Compound	Symmetry	Case	Theory	Result	experiment
Cu2WP2Cl2	-	2D sheet	DFT-r2SCAN	a-axis lattice constant 7.376 Å; b-axis lattice constant 8.135 Å; distance between the outermost atomic planes 2.762 Å	-
B6As	R-3m	-	DFT-PBEsol	a-axis lattice constant 6.133 Å; lattice parameter c 11.85 Å	a = 6.135, c = 11.894 Å (rhombohedral, alpha-boron related, hexagonal setting, powder X-ray diffraction)